DFT results

| compound | symmetry | case | lab value | theory | remark | result |
|---|---|---|---|---|---|---|
| Sr2CaIr | Pnma | - | - | r2SCAN | - | length of lattice vector a 7.902 angstrom; b-axis lattice constant 9.859 angstrom; cell length c 6.902 angstrom; crystal density 5.034 g/cm³; average nearest-neighbor distance 2.952 angstrom; separation of the closest pair of atoms 2.811 angstrom |
| SrN | C2/m, #12 | (001)-oriented surface, 6.6 Å thick film | - | SevenNet-0 (machine-learned potential) | - | surface formation energy 0.3 J m-2 |
| Ca2Ir2Ga | Immm, #71 | - | - | PET-OMAD-S (machine-learned potential) | without LO-TO splitting | highest-frequency Γ mode without LO–TO splitting 233 cm^-1 |
| Fe2CoSi | I4/mmm, #139 | - | - | PBEsol | - | B0 249 GPa |
| BaTiBi3 | P6_3/mmc, #194 | (10-10)-oriented surface, 19.5 Å thick film | - | HSE06 | - | D(E) averaged from about 0.2 eV below to about 0.2 eV above EF 0.453 states/eV per atom |
| VRh3 | Pm-3m, #221 | (111)-oriented surface, 4.3 Å thick film | - | r2SCAN | - | D(E) averaged from about 0.2 eV below to about 0.2 eV above EF 1.308 states/eV per atom |
| Y2Cu4SnGe3 | C222, #21 | Zn incorporated on the Cu sublattice (site 3 of 3), 1 out of 12 | - | PBEsol | - | length of lattice vector a 5.802 angstrom; b-axis lattice constant 5.801 angstrom; cell length c 10.35 angstrom; average distance from the impurity site to the 5 nearest atoms 2.586 angstrom; lattice volume change on a per-atom basis 0.950 % |
| La2Zn2AlIn | Cm, #8 | - | - | r2SCAN | - | B0 56 GPa |
| TaMo2N3 | P-31m, #162 | - | - | HSE06 | - | computed band gap Eg 0.0 eV |
| RbSnCl3 | Amm2 | (010) surface, 19.0 Å film | - | rev-vdW-DF2 | doubtful: the cells may differ in a second way, such as a distortion that only some of them made, so their differences needn't come from the stated change | VBM depth below vacuum 5.2 eV |
| Ta2Mo3 | R-3m, #166 | (0001)-oriented surface, 13.9 Å thick film | - | AM05 | doubtful: it includes the strain energy of another functional's geometry | surface formation energy 3.8 J m-2 |
| Mg2SeTe | R-3m | - | - | MS2 | - | computed band gap Eg 0.8 eV |
| PdGa5 | I4/mcm, #140 | - | a = 6.448, c = 10.003 Å (diffraction) | r2SCAN | - | length of lattice vector a 6.426 angstrom; cell length c 9.921 angstrom |
| LaPtPdIn | P-6m2, #187 | (11-20)-oriented surface, 11.5 Å thick film | - | SCAN+rVV10 | - | workfunction 3.7 eV |
| CaMg2Pd9 | P4/mmm, #123 | In incorporated on the Mg sublattice, 1 out of 4 | - | r2SCAN | - | length of lattice vector a 4.011 angstrom; cell length c 11.95 angstrom; average distance from the impurity site to the 12 nearest atoms 2.811 angstrom; lattice volume change on a per-atom basis 0.976 % |
| Rh2Pt | Pnma | (100) surface, 10.8 Å film | - | r2SCAN+SOC | - | computed band gap Eg 0.0 eV |